DFT results

compound & space group & functional & result & lab value \\
\hline
KGa3O5 & No. 155 & r²SCAN & density 5.41 g/cm³; signed distance to the hull of all other phases (positive above) 25 meV atom⁻¹; E_coh per atom 4.67 eV per atom & - \\
L21 YPd2Sn & - & r²SCAN & V/N 19.3 Å^3/atom & volume = 18.96 Å³/atom (diffraction) \\